First-principles data

YBiS3 (P21/m, no. 11)
functional: r²SCAN+rVV10
mean electron effective mass: 0.70 electron masses

Ba2Ti2Fe2As4O (I4/mmm, no. 139)
functional: DFT-r2SCAN
magnetisation: 0.064 T
spin polarisation at Fermi level: 27 %

Cr3Ge (Pm-3n)
functional: DFT-r2SCAN
plasma frequency: 2.73 eV
rms Fermi velocity: 2.46 ×10⁵ m/s
resistivity times mean free path: 16.6 ×10⁻¹⁶ Ω m²

CoPa2ZrS5 (Cmc21, no. 36)
functional: DFT-r2SCAN
field gradient Vzz (Co): 3.66 ×10²¹ V/m²
field gradient's asymmetry (Co): 0.15
quadrupole coupling size (Co): 37.2 MHz
highest NQR line (Co): 7.95 MHz
field gradient Vzz (Zr): 2.73 ×10²¹ V/m²
field gradient's asymmetry (Zr): 0.02

TiMoN2 (P4/mmm, no. 123)
functional: DFT-r2SCAN
field gradient Vzz (Ti): 1.42 ×10²¹ V/m²
field gradient's asymmetry (Ti): 0.00
quadrupole coupling size (Ti): 8.45 MHz
highest NQR line (Ti): 1.81 MHz
field gradient Vzz (Mo): -2.43 ×10²¹ V/m²
field gradient's asymmetry (Mo): 0.00

Gd6CoTe2 (P-62m, no. 189)
functional: r²SCAN+rVV10
plasma frequency: 2.39 eV
rms Fermi velocity: 2.72 ×10⁵ m/s
resistivity times mean free path: 25.5 ×10⁻¹⁶ Ω m²
lowest plasma frequency: 1.64 eV
highest plasma frequency: 3.43 eV
resistivity times mean free path along best axis: 13.2 ×10⁻¹⁶ Ω m²

LaHfAu2Ga2 (P-6m2, no. 187)
functional: DFT-r2SCAN
formation energy: -0.73 eV per atom

CePtSn (Pnma, no. 62)
functional: DFT-r2SCAN
volume: 23.4 Å³ per atom
experiment: CePtSn (Pna21): volume 23.07 Å³/atom (diffraction)

La4RuPd3 (Pmm2, no. 25)
functional: DFT-r2SCAN
resistivity times mean free path along worst axis: 22.7 ×10⁻¹⁶ Ω m²

Cs2Pb2(CO3)3 (I213, no. 199)
functional: DFT-r2SCAN
mean Bader basin volume (Cs): 33.9 Å³
mean Bader basin volume (Pb): 21.9 Å³
mean Bader basin volume (C): 3.0 Å³
mean Bader basin volume (O): 15.6 Å³

Rb2NiPt2O6 (C2/m, no. 12)
functional: r²SCAN+U
magnetisation: 0.15 T

Cs3PdPb4 (Pmmn)
functional: DFT-r2SCAN
calculated band gap with spin-orbit coupling: 0.00 eV

Mg2ScUN4 (P2/m, no. 10)
functional: r²SCAN shifted to the HSE06 gap
refractive index at long wavelengths: 2.51
electronic permittivity: 6.30
refractive index at 589 nm: 2.64
birefringence at long wavelengths: 0.268
birefringence at 589 nm: 0.322
onset of direct absorption at 1 per μm: 2.81 eV

Zr6AuIn (P4/mmm, no. 123)
functional: DFT-r2SCAN
permittivity at 633 nm (ε1): -11
permittivity at 633 nm (ε2): 19

Ba2CmO4 (Pbam, no. 55)
functional: DFT-r2SCAN
mean Bader charge (Ba): 1.53 e
mean Bader charge (Cm): 2.22 e
mean Bader charge (O): -1.32 e

Au3ZnSb2 (I4/mmm)
functional: DFT-r2SCAN
electrons per atom (filled shells, Sb 5p): 3.5
band centre from the Fermi level (filled shells, Sb 5p): -3.54 eV

Sr2Ir4SbAs3 (P-4m2, no. 115)
functional: DFT-r2SCAN
electrons per atom (filled shells, As 4s): 1.7
band centre from the Fermi level (filled shells, As 4s): -12.23 eV
electrons per atom (filled shells, As 4p): 3.6
band centre from the Fermi level (filled shells, As 4p): -4.80 eV

Na5TlF6 (C2/m)
functional: DFT-r2SCAN
hole mass (at 3° from [101]): 5.7 m_e
hole mass (along b): 7.9 m_e
hole mass (at 3° from [10−1]): 12 m_e

IrPd2Zn4 (I4/mmm)
functional: DFT-r2SCAN
formation energy: -0.45 eV per atom

Sc2Rh5B4 (Fmmm, no. 69)
functional: DFT-r2SCAN
interband ε2 (0.5 eV): 23
interband ε2 (0.75 eV): 27
interband ε2 (1 eV): 41
interband ε2 (1.25 eV): 33
interband ε2 (1.5 eV): 26
interband ε2 (2 eV): 22

Ho3Ru2Ge3 (Cmcm)
functional: DFT-r2SCAN
nearest neighbours (Ru–Ge): 2.43 Å
nearest neighbours (Ho–Ge): 2.92 Å

HoMoO4Cl (C2/m, no. 12)
functional: DFT-r2SCAN
elastic constant (C44): 16.4 GPa
elastic constant (C55): 38.0 GPa
elastic constant (C66): 5.5 GPa
elastic constant (C15): 9.5 GPa
elastic constant (C25): -3.4 GPa
elastic constant (C35): -4.7 GPa

Na5AuO4 (C2/m, no. 12)
functional: DFT-r2SCAN
distance to the next valence band: 0.13 eV

HfPt2Zn (I4/mmm, no. 139)
functional: DFT-r2SCAN
quadrupole coupling size (Zn): 1.69 MHz
highest NQR line (Zn): 0.507 MHz